Computed values

## Ta₂ReTc (P4/mmm, no. 123)
r²SCAN results
magnetic moment: 0.00 μB per atom

## MoO₃ (Pmc2₁, no. 26)
r2SCAN+rVV10 results
cell volume per atom: 13.6 A^3/atom
experiment: MoO3 (Pnma): volume 12.68 Å³/atom (293 K, diffraction)

## ThGeS (I4/mmm, no. 139)
r2SCAN, from the optical spectrum results
ω_p,intra: 4.40 eV

## BiSI (P3m1, no. 156)
derived from G0W0 from r2SCAN (with r2SCAN's spin-orbit coupling added) results
computed G0W0+SOC band-gap mismatch relative to a target of 1.7 eV: 0.26 eV

## KBrF₄ (I4/mcm, no. 140)
HSE06 results
cell volume per atom: 18.3 A^3/atom
experiment: volume 17.63 Å³/atom (diffraction)

## ScZr₂Zn (P4/mmm, no. 123)
r²SCAN results
ΔH_f: -0.09 eV/atom

## PtSbS (P2₁3, no. 198)
r²SCAN results
solar absorptance α_s (flat surface): 53 %
Q_LSP (−ε′/ε″) at 633 nm: 0.00
reflectivity at 633 nm: 33 %

## BaNi₂Sb₂ (I4/mmm, no. 139), wavelength: 633, thickness: 10
PBEsol results
smallest principal plasma frequency ħω_p: 4.08 eV
second-largest principal plasma energy ħω_p as a fraction of the largest: 0.91
reflectivity at 633 nm: 51 %
Q_LSP (−ε′/ε″) at 633 nm: 0.16
CIE L*: 67
a* value: 10

## Zn₇Al (Fm3̄m, no. 225)
PBEsol, quasi-harmonic to first order results
direction-averaged linear CTE at 300 K from PBEsol: 26.4 ppm/°C
PBEsol Grüneisen parameter γ at 300 K: 2.41

## trigonal SbI₃
r2SCAN+D4 results
mass density: 4.94 g/cm3
energy above the convex hull of competing phases: -119 meV atom⁻¹
experiment: density 4.917 g/cm³ (hexagonal, 290 K)

## Li₃NbO₄ (P2₁/m, no. 11)
HSE06 results
computed band-gap energy: 4.79 eV

## Nb₅B₈Cl₂ (P3̄m1, no. 164)
r2SCAN+rVV10 results
energy above the convex hull of competing phases: 46 meV atom⁻¹

## CaPtSn (Pnma), element: Sn
PBEsol, harmonic results
lowest Γ-point optical phonon frequency (PBEsol, negative if imaginary): 45 cm⁻¹
GGA-PBEsol frequency of the top Gamma-point phonon excluding the LO shift: 209 cm⁻¹
min ω_ph(q) over cell-doubling q (PBEsol, < 0 if imaginary): 31 cm⁻¹
largest imaginary phonon frequency from PBEsol (shown as negative, 0 if none): 0 cm⁻¹
highest phonon frequency calculated with PBEsol: 209 cm⁻¹
mean vibrational frequency calculated with the PBEsol functional: 128 cm⁻¹

## ThSnO₃ (P4/nmm, no. 129)
r2SCAN, of the electrons alone results
birefringence: 0.112
refractive index: 2.388

## Al2GeI2 (I-4m2)
HSE06 results
computed band-gap energy: 2.08 eV

## Ag2PdO2 (Immm)
r²SCAN results
ΔH_f: -0.31 eV/atom